## ZnCdBr4 in P2221
HSE results
theoretical lowest direct band-gap energy E_dir: 4.162 eV

## GeO₄Si in Cmmm, biaxially strained by -0.8% in the (010) plane
MN12-SX results
theoretical lowest direct band-gap energy E_dir: 5.415 eV

## 1T-tin diselenide
SG4 results
theoretical lowest direct band-gap energy E_dir: 1.165 eV
experiment: smallest direct gap = 1.97 eV (CdI2 type, single crystal, 77 K, allowed direct transitions, optical absorption edge)

## full-Heusler TaFe2Al in Fm-3m, at 16 GPa
LC-ωPBE results
theoretical lowest direct band-gap energy E_dir: 6.415 eV

## CuAu-ordered AlGaN₂, P = 12 GPa
HSE results
theoretical lowest direct band-gap energy E_dir: 4.622 eV

## Al₂Ga₃N₂P₃ in I4̄m2
HSE results
theoretical lowest direct band-gap energy E_dir: 0.782 eV

## Al₃AsBP₃ in Pmm2
HSE12 results
theoretical lowest direct band-gap energy E_dir: 1.744 eV

## SeTe₂ in P6₃mc, uniaxially strained by +3% along [11̄00], zero transverse strain
HSE06+D3 results
theoretical lowest direct band-gap energy E_dir: 0.869 eV
energy relative to the unstrained structure: 5.313 meV per atom
axial stress under uniaxial loading (tensile positive): 1.847 GPa

## Rb₂Se₄TaTl in I4̄2m
HSE results
theoretical lowest direct band-gap energy E_dir: 3.109 eV

## BNbO₄ in F4̄3m
HISS+SOC results
theoretical lowest direct band-gap energy E_dir: 7.167 eV

## H₄PdPtRb₄ in Cmmm, cell parameters taken from Cs₄PdPtH₄
mBEEF results
theoretical lowest direct band-gap energy E_dir: 1.345 eV

## InAl2NP2 in Imm2
MVS results
theoretical lowest direct band-gap energy E_dir: 1.774 eV

## Cl₄Cs₂F₂Ge in I4/mmm, biaxially strained by +3% in the (001) plane
HSE results
theoretical lowest direct band-gap energy E_dir: 4.741 eV

## Be₄HgS₅ in I4̄m2, under uniaxial strain of -3% in the [110] direction
r2SCAN+D4 results
theoretical lowest direct band-gap energy E_dir: 2.358 eV

## ZnGa2GeN4 in I-42m, +4.5% biaxial strain in the (001) plane
HSE results
theoretical lowest direct band-gap energy E_dir: 2.549 eV
experiment: unstrained ZnGa2GeN4 (alloy, P63mc): band gap = 3.02 eV

## HgS₂Zn in Pna2₁, biaxially strained by +1% in the (001) plane
DD-r2SCANH results
theoretical lowest direct band-gap energy E_dir: 1.961 eV

## Ga3AsSb2 in P3m1, at 8 GPa
HSE results
theoretical lowest direct band-gap energy E_dir: 0.351 eV

## Ga₂S₂Se₂Sr in Cccm
HSE12 results
theoretical lowest direct band-gap energy E_dir: 3.635 eV

## silicon diselenide in Ibam, P = 4 GPa
QSGW results
theoretical lowest direct band-gap energy E_dir: 3.405 eV

## HgMg₂Te₆Zn₃ in P3m1
HSEsol results
theoretical lowest direct band-gap energy E_dir: 1.394 eV
directionally averaged hole effective mass (harmonic mean): 0.293 m_0

## GeO₈Sc₄ in C2/m
r2SCANh results
theoretical lowest direct band-gap energy E_dir: 5.117 eV

## antifluorite magnesium silicide, biaxially strained by +2% in the (001) plane
LC-ωPBE results
theoretical lowest direct band-gap energy E_dir: 6.593 eV
experiment: unstrained Mg2Si (Fm-3m): smallest direct gap = 2.17 eV

## MgSe₃TeZn₃ in Pmm2, cell parameters taken from CdZn₃Se₃Te
GGA-PBEsol results
theoretical lowest direct band-gap energy E_dir: 1.107 eV

## AgCaSb in F4̄3m
M05-2X results
theoretical lowest direct band-gap energy E_dir: 3.387 eV

## CdZn3O4 in P-4m2
GGA-PBEsol results
theoretical lowest direct band-gap energy E_dir: 0.186 eV
experiment: CdZn3O4 (alloy, P63mc): band gap = 2.46 eV (film, near-band-edge luminescence)

## Cl₆HgPt in C2/m, under uniaxial strain of -3% in the [001] direction
HSE06+D3 results
theoretical lowest direct band-gap energy E_dir: 2.586 eV
energy relative to the unstrained structure: 2.002 meV per atom
axial stress under uniaxial loading (tensile positive): -0.790 GPa

## CaCdK₂P₂ in P4̄m2
HSEsol results
theoretical lowest direct band-gap energy E_dir: 1.668 eV

## rhombohedral perovskite AlBiO₃, under +2.25% shear between [11̄00] and [112̄0]
HSE results
theoretical lowest direct band-gap energy E_dir: 4.019 eV

## indium tantalate in C2/m
DFT-LDA results
theoretical lowest direct band-gap energy E_dir: 4.104 eV

## Ba₅O₁₅Ta₄ in P3̄m1, under uniaxial strain of -1.6% in the [11̄00] direction
HSE results
theoretical lowest direct band-gap energy E_dir: 4.702 eV
energy relative to the unstrained structure: 2.394 meV per atom
axial stress under uniaxial loading (tensile positive): -3.372 GPa

## Al₅Sb₃Te₃ in Pmm2
r²SCAN results
theoretical lowest direct band-gap energy E_dir: 1.270 eV

## Br₃ClCsInRb₂ in Pm, biaxially strained by +1.6% in the (001) plane, cell otherwise fixed
GGA-PBEsol results
theoretical lowest direct band-gap energy E_dir: 3.234 eV